copper indium selenide (R3m, rhombohedral) (under uniaxial strain of -1% in the [11-20] direction) was studied in DFT-PBEsol, where its volume equals 23.9 Å³ per atom. Experiment gives unstrained CuInSe2 (I-42d) a volume of 24.29 Å³/atom (diffraction). Within DFT-PBE, Pb2STe (R-3m, rhombohedral) (remark: doubtful: it includes the strain energy of another functional's geometry) is found to have an energy relative to the P3m1 phase of -49.90 meV per atom. cadmium metagermanate (R-3c, rhombohedral) (-1% (0001) biaxial strain) was studied in DFT-PBEsol, where its CBM effective mass equals 0.19 m0. ZrSn3Se8 (R-3m) was studied in PET-OMAD-S (machine-learned potential) (remark: without LO-TO splitting), where its maximum zone-center phonon frequency (no LO-TO splitting) equals 233 cm-1. Co2NiSi6 (P-3m1, trigonal) (+2.4% (11-20) biaxial strain) was studied in DFT-r2SCAN, where its calculated band gap equals 0.00 eV. tetragonal lead(II) titanate (P4mm, tetragonal) (at p = 8 GPa) was studied in GW (G0W0 from PBE), where its calculated lowest direct bandgap equals 3.353 eV. Within DFT-PBE, Ca2SbTaO6 (I4/m, tetragonal) is found to have a calculated density of 5.692 g/cm^3, a mean nearest-neighbour (NN) spacing of 2.117 Å, a unit-cell edge length a of 5.780 Å, a unit cell dimension c of 8.361 Å and an average Sb-site bond length (6 nearest neighbors) of 2.268 Å. YSc4N5 (Immm, orthorhombic) (+1.6% (001) biaxial strain) was studied in DFT-r2SCAN, where its E_strain equals 8.309 meV per atom and its average of the two in-plane principal stresses (tension taken as positive) equals 6.994 GPa. Within PBE+D3(BJ), In2GaSb2As (Imm2, orthorhombic) (remark: doubtful) is found to have a Hill shear modulus of 24.38 GPa, a Young's modulus E in the Hill approximation of 62.32 GPa, a Poisson's ratio (Hill) of 0.278, a Vickers hardness HV from an empirical formula of 3.681 GPa, a vL (polycrystal) of 3.791 km s⁻¹ and a polycrystalline shear wave velocity of 2.102 km s⁻¹. A two-dimensional structure of CuAlI4 (biaxially strained in plane by +1%) was studied in MACE-MPA-0 (machine-learned potential) (remark: without LO-TO splitting), where its maximum zone-center phonon frequency (no LO-TO splitting) equals 278 cm-1. B1 strontium monoselenide (at p = 2 GPa) was studied in PBEsol+D3(BJ), where its calculated lowest direct bandgap equals 2.481 eV. When SrSe (NaCl structure, Fm-3m) at ambient pressure is measured, the smallest direct gap is 4.47 eV (2 K, at X). zinc blende beryllium selenide (under uniaxial strain of +2% in the [110] direction) was studied in PET-OMAD-S (machine-learned potential), where its volume equals 17.1 Å³ per atom. potassium lutetium sulfide (R-3m, rhombohedral) (-1.5% (10-10) biaxial strain) was studied in DFT-r2SCAN, where its strain along the (10-10) plane normal equals 0.849 %. rutile vanadium(IV) oxide (spin-polarized, FM) was studied in WC, where its volume equals 9.7 Å³ per atom. Experiment gives VO2 (P42/mnm) a volume of 9.77 Å³/atom (diffraction). Within DFT-PBE, rock-salt ZrC (Fm-3m) is found to have a density of states within about 0.2 eV of the Fermi energy of 0.154 states/eV per atom and an avg. Fermi velocity vF of 5.636 10⁵ m/s. Within AIREBO (force field), carbon (Fd-3m, cubic) (remark: doubtful: it includes the strain energy of another functional's geometry) is found to have an energy relative to the P63/mmc phase of -5.67 meV per atom. Er2FeGa8 (P4/mmm, tetragonal) was studied in DFT-PBE, where its formation enthalpy equals -0.43 eV/atom. trigonal elemental selenium (P3_221, trigonal) (at p = 3 GPa) was studied in r2SCAN+D3(BJ), where its volume equals 23.5 Å³ per atom. Experimentally, Se (P3121) at ambient pressure has a volume of 27.26 Å³/atom (diffraction). Within PET-OMat-S (machine-learned potential), RbLiS2 (P3m1, trigonal) is found to have a volume of 27.5 Å³ per atom. Within DFT-PBEsol, Hf3Nb3C4 (P3m1) (at 12 GPa) is found to have a density of states within about 0.2 eV of the Fermi energy of 0.523 states/eV per atom. Within DFT-PBEsol, 3R-silver indium oxide (-3.6% (10-10) biaxial strain) is found to have an E_strain of 32.87 meV per atom and an average of the two in-plane principal stresses (tension taken as positive) of -10.26 GPa. cubic perovskite calcium zirconium trioxide was studied in HSE06@PBE, where its calculated band gap equals 5.21 eV. Ga3P2Sb (P3m1) (-3% biaxial strain in the (0001) plane) was studied in DFT-r2SCAN, where its unit-cell edge length a equals 3.892 Å, its unit cell dimension c equals 10.00 Å, its calculated density equals 4.971 g/cm^3, its mean nearest-neighbour (NN) spacing equals 2.383 Å, its shortest Ga–X distance (X in the first shell) equals 2.338 Å and its maximum first-shell Ga–neighbour separation r_max equals 2.635 Å. Within DFT (LDA), PbSiGe2 (P3m1, trigonal) (-0.75% (0001) biaxial strain) is found to have a DOS at EF of 0.237 states/eV per atom.